PET-MAD-S 1.6 (machine-learned potential) predicts that Pt2GeSi [#26] has a formation energy of -0.57 eV per atom. PBEsol predicts that ScInO3 [#12] has a formation energy of -2.64 eV per atom. r2SCAN+rVV10 gives Nb2O5 [#59] a formation energy of -2.90 eV per atom. As measured, Nb2O5 (Ta2O5 type) has a formation enthalpy of -1904 kJ/mol (298 K). LDA predicts that GaAlO3 [R-3] has a formation energy of -2.87 eV per atom. PBEsol predicts that PbSbAsO6 [#149] (remark: doubtful: it includes the strain energy of another functional's geometry) has a formation energy of -1.36 eV per atom. PBEsol gives Li4I3Cl [#221] a formation energy of -1.46 eV per atom. r2SCAN predicts that Cd2HgTe3 [#6] has a formation energy of -0.44 eV per atom. PBE gives CuInSSe [#160] a formation energy of -0.41 eV per atom. LDA predicts that TiIrSi2 [#11] (remark: doubtful: it includes the strain energy of another functional's geometry) has a formation energy of -0.67 eV per atom. PET-MAD-S 1.6+D3(BJ) (machine-learned potential) predicts that a 2D slab of InGaSSe [#160] (1L) has a formation energy of -0.65 eV per atom. PBE gives Ta2AsP [#44] (remark: doubtful: it includes the strain energy of another functional's geometry) a formation energy of -0.72 eV per atom. PBEsol predicts that Sc3AlN4 [#11] has a formation energy of -1.85 eV per atom. LDA predicts that YTaO4 [P21] (remark: doubtful: it includes the strain energy of another functional's geometry) has a formation energy of -3.72 eV per atom. Experimentally, YTaO4 (M' monoclinic, P2/c) has a formation enthalpy of -2067 kJ/mol (powder, 298 K, oxide melt solution calorimetry with literature oxide enthalpies). PBE predicts that wurtzite AlP has a formation energy of -0.63 eV per atom. When AlP (zincblende, F-43m) is measured, the formation enthalpy is -164.4 kJ/mol, or -0.8519 eV/atom (298.15 K). LDA gives Ni8Ag2Cu2SnSb3 [#139] a formation energy of -0.01 eV per atom. MACE-MPA-0 (machine-learned potential) gives a sheet of NbSe2 [P63/mmc] (1 layer) (remark: doubtful: it includes the strain energy of another functional's geometry) a formation energy of -0.80 eV per atom. PBEsol gives MgCdZn2O4 [I-42m] a formation energy of -1.66 eV per atom. PBE+D3(BJ) gives a 2D slab of NbWS4 [#6] (1L) a formation energy of -0.95 eV per atom. LDA predicts that Mg12CdAgIn2 [#139] (remark: doubtful: it includes the strain energy of another functional's geometry) has a formation energy of -0.08 eV per atom. WC gives Ga2AlAsSb2 [#44] (remark: doubtful: it includes the strain energy of another functional's geometry) a formation energy of -0.19 eV per atom. PBEsol predicts that a 2D slab of BiSbSe2Te [#160] (1L) (remark: doubtful: it includes the strain energy of another functional's geometry) has a formation energy of -0.21 eV per atom. PBE+D3(BJ) predicts that Mg2ZnCl6 [#12] has a formation energy of -1.72 eV per atom. PBE gives NiNb2S5 [#63] (remark: doubtful: it includes the strain energy of another functional's geometry) a formation energy of -0.96 eV per atom. PBEsol predicts that Li2TaNbO6 [#146] has a formation energy of -2.73 eV per atom.